Calculated properties

At the GGA-PBEsol level, Heusler NbCo2Al in Fm-3m (+0.8% biaxial strain in the (001) plane) shows a magnetic moment of 0.50 μB per atom. In experiments on unstrained NbCo2Al (Fm-3m), the saturation moment per atom is 0.3375 μB. At the HSE03+SOC level, AlGa2ZnBa in I-4m2, #119 (uniaxial strain ε = +2% along [001]) shows a volume of 22.6 Å³ per atom. According to PET-OMAD-S (machine-learned potential), Pd2Nb in Immm, #71 (remark: without LO-TO splitting) has a highest zone-center phonon of 196 cm⁻¹. According to N12, Ta3W2Mo in Cmmm has a density of states within about 0.4 eV of the Fermi level of 0.682 states/eV per atom and an energy of mixing from W5Mo and Ta5Mo in the Cmmm structure of -111.1 meV/atom. At the GGA-PBEsol level, Ba2MgSe2I2 in I4/mmm shows a volume of 33.2 Å³ per atom. At the GGA-PBEsol level, Al2B3N4P in Imm2, #44 (remark: without LO-TO splitting) shows a highest zone-center phonon of 1006 cm⁻¹. According to r²SCAN, ordered Si0.5Ge0.5O2 in P1, #1 has a mean electronic relative permittivity of 2.640 and a long-wavelength refractive index (mean over directions) of 1.625. According to N12, WTa2B6 in R-3m, #166 (remark: doubtful: the cell and its end members may not have kept one structure) has an energy of mixing from TaB2 and WB2 in the P6/mmm structure of 6.992 meV/atom. At the TPSSh level, AgScTe2 in P-4m2, #115 shows a calculated band gap of 1.90 eV. At the EAM (force field) level, CoNi3Cu8 in P-3m1 shows an elastic Debye temperature of 389.3 K. At the GGA-PBEsol level, ZnCuTi in P4mm, #99 shows a phonon-limited resistivity at 300 K of 24.3 μΩ cm. According to PBEsol+DMFT, NiZr2As4 in P-4m2, #115 has a largest lasting moment of a d shell in the paramagnet of 0.004 μB, a largest instantaneous moment of a d shell of 0.968 μB and a mass enhancement of the quasiparticles of 1.043. At the MACE-MPA-0 (machine-learned potential) level, Pd3Si2 in R-3m, #166 (biaxial ε∥ = +2.4%, (0001) plane) (remark: without LO-TO splitting) shows a highest zone-center phonon of 312 cm⁻¹. At the rVV10 level, ordered Sn0.25Ge0.75Se in P3m1, #156 shows a lowest optical phonon at the zone centre (negative if imaginary) of 49.01 cm⁻¹. At the HSE level, ordered Ga0.5Al0.5As0.75Sb0.25 in Fmm2, #42 shows an electron effective mass of 0.15 electron masses. At the HSE level, AuCu4Sc in F-43m, #216 (keeping the ScNi4Au lattice) (remark: without LO-TO splitting) shows a highest zone-center phonon of 368 cm⁻¹.